Simulation summary

According to PBE+D3(BJ), clinoenstatite-type magnesium metagermanate has a calculated lowest direct bandgap of 2.607 eV. Experimentally, MgGeO3 (Pbca) has an optical gap of 5.68 eV (polycrystal, 295 K, diffuse reflectance).